{"compound": "tetragonal AlSnMn₂", "space_group": "P4/mmm, no. 123", "method": "MACE-MPA-0 (machine-learned potential)", "remark": "without LO-TO splitting", "highest optical phonon frequency at Γ [cm⁻¹]": 250}
{"compound": "rhombohedral ZrSiC₂", "space_group": "R3m, no. 160", "method": "r²SCAN+rVV10", "remark": "without LO-TO splitting", "highest optical phonon frequency at Γ [cm⁻¹]": 865}
{"compound": "Ti4FeAu3", "space_group": "P4/mmm", "method": "DFT-PBEsol", "density of electronic states g(E) within roughly 0.2 eV on either side of the Fermi level [states/eV per atom]": 1.122}
{"compound": "tetragonal GaFe₅Si₂", "space_group": "I4/mmm, no. 139", "method": "DFT-PBEsol", "density of electronic states g(E) within roughly 0.2 eV on either side of the Fermi level [states/eV per atom]": 0.463, "spin polarisation near the Fermi level [%]": 29.00, "largest single-site spin moment (m_max) [μB]": 2.289, "MAE per atom (> 0 for easy axis) [meV/atom]": -0.006, "E_MCA/V (easy axis positive) [MJ/m³]": -0.088, "M_orb for the most magnetic atomic species [μB]": 0.008}
{"compound": "orthorhombic C₆H₅I₂N", "space_group": "P2₁2₁2₁, no. 19", "method": "CHGNet 0.3.0+D3(BJ) (machine-learned potential)", "mean atomic volume [Å³/atom]": 14.2, "lab value": "volume 14.58 Å³/atom (200 K, diffraction)"}
{"compound": "orthorhombic Mn₂N", "space_group": "Pbcn, no. 60", "system": "ferromagnetically ordered", "method": "DFT-r2SCAN", "remark": "doubtful", "mean atomic volume [Å³/atom]": 10.0}
{"compound": "rhombohedral EuOBr", "space_group": "R3̄m, no. 166", "method": "DFT-PBEsol", "theoretical VBM–CBM gap [eV]": 0.00}
{"compound": "cubic ZnLi₄Hf", "space_group": "F4̄3m, no. 216", "method": "DFT-PBEsol", "density of electronic states g(E) within roughly 0.2 eV on either side of the Fermi level [states/eV per atom]": 0.364}
{"compound": "tetragonal Ga₄InLiSe₈", "space_group": "P4̄2m, no. 111", "method": "DFT-PBEsol", "mean atomic volume [Å³/atom]": 24.7}
{"compound": "cubic InNiPtMg", "space_group": "F4̄3m, no. 216", "system": "at 8 gigapascals", "method": "DFT-PBEsol", "mean atomic volume [Å³/atom]": 14.6}
{"compound": "cubic Cu₇Sb", "space_group": "Fm3̄m, no. 225", "method": "GFN1-xTB (tight binding)", "modulus of rigidity (Hill average) [GPa]": 20.44, "Hill-averaged Young's modulus [GPa]": 57.33, "c11 [GPa]": 110.8, "c12 [GPa]": 91.45, "c44 [GPa]": 33.57, "polycrystalline Poisson's ratio ν (Hill average)": 0.402}
{"compound": "Mg3ZnS2Se2", "space_group": "P3m1", "method": "LAK", "mean atomic volume [Å³/atom]": 23.9}
{"compound": "orthorhombic Pd₃Mg", "space_group": "Pmmn, no. 59", "system": "at 3 gigapascals", "method": "vdW-DF3-opt1", "density of electronic states g(E) within roughly 0.2 eV on either side of the Fermi level [states/eV per atom]": 0.740}
{"compound": "orthorhombic Zr₄P₃O", "space_group": "Cmmm, no. 65", "system": "sheared by +1.2% between the [001] and [010] axes", "method": "DFT-PBEsol", "density of electronic states g(E) within roughly 0.2 eV on either side of the Fermi level [states/eV per atom]": 0.515, "E_strain [meV/atom]": 0.354, "tangential stress [GPa]": 0.592}
{"compound": "brownmillerite-type Al₂Ca₂O₅", "method": "PBEsol0", "theoretical Eg (direct) [eV]": 5.940}
{"compound": "2H-AlP", "method": "DFT-PBEsol", "lowest zone-centre optic mode frequency (negative when imaginary) [cm⁻¹]": 99.12, "ε∞ (isotropic average)": 8.417, "mean long-wavelength refractive index": 2.901, "birefringence (ne − no)": 0.065, "lab value": "AlP (sphalerite, F-43m): electronic permittivity 7.5 (derived from refractive index measurements); AlP (zincblende, F-43m): refractive index 3 (at 500 nm)"}